Computed values

Ti2InB2 (space group Cmmm)
functional: r²SCAN
electron-phonon mass enhancement parameter λ: 0.319
average distance an electron travels between collisions at 300 K: 8.022 nm

Sc2SiGeSe6 (space group R3), -3% equibiaxial strain in (0001)
functional: r2SCAN+D3(BJ)
unit-cell parameter a: 6.330 angstrom
cell length c: 20.29 angstrom
crystal density: 4.703 g/cm^3
average nearest-neighbor distance: 2.377 angstrom
shortest center-to-vertex distance in the Sc coordination polyhedron: 2.696 angstrom
longest Sc bond length in the first coordination shell: 2.730 angstrom

Ag3NbSe3Te (space group R3m)
functional: MGGAC
electron band mass: 1.31 m_0

LiNaAlGaS4 (space group I-4)
functional: GGA-PBEsol
volume: 21 Å^3/atom

Zr3VP4 (space group P3m1)
functional: HSE
E_f: -1.3 eV atom⁻¹

COS (space group R3m), at 1.5 GPa
functional: HSE06+D3
remark: without LO-TO splitting
highest-frequency Γ mode without LO–TO splitting: 2097 cm-1
lab value: COS (R3m): highest zone-centre phonon 2004 cm⁻¹ (film, 65 K, infrared transmission at normal incidence)

CdAu2Ag6Zn3 (space group C2/m)
functional: PBEsol+D3(BJ)
D(E) averaged from about 0.4 eV below to about 0.4 eV above EF: 0.275 states/eV per atom

ZnSnSb2 (space group I-42d), -1% [110] uniaxial strain
functional: HSE
computed minimum direct band gap: 0.463 eV
lab value: unstrained ZnSnSb2 (I-42d): band gap 0.4 eV

Hf2N2S (space group P63/mmc)
functional: GGA-PBEsol
electron band mass: 0.44 m_0

PdNiGe (space group P4/nmm), -0.5% [001] uniaxial strain
functional: HSE
volume: 13 Å^3/atom

LiScNiSn (space group F-43m)
functional: mBEEF
volume: 15 Å^3/atom

AcZn2PN4 (space group I-42m)
functional: SCAN0
computed minimum direct band gap: 4.071 eV

Mn3HgTe4 (space group P1), +1.5% [010] uniaxial strain
functional: HSE12s
volume: 34 Å^3/atom

Ti4PdAg (space group Cmmm)
functional: GGA-PBEsol
D(E) averaged from about 0.2 eV below to about 0.2 eV above EF: 0.584 states/eV per atom
G_Hill: 54.77 GPa
VRH Young's modulus: 145.4 GPa
VRH Poisson's ratio: 0.327
polycrystalline P-wave velocity: 5.531 km/s
speed of sound (shear waves, polycrystal): 2.802 km/s

Be4Si3CN8 (space group C2), -2.4% [001] uniaxial strain
functional: r²SCAN
unit-cell parameter a: 8.687 angstrom
unit cell dimension b: 6.764 angstrom
cell length c: 5.468 angstrom
crystal density: 3.189 g/cm^3
average nearest-neighbor distance: 1.622 angstrom
shortest center-to-vertex distance in the Be coordination polyhedron: 1.616 angstrom

GeSiC (space group P-3m1)
functional: RPA@r2SCAN
remark: doubtful: it includes the strain energy of another functional's geometry
E_f: 0.5 eV atom⁻¹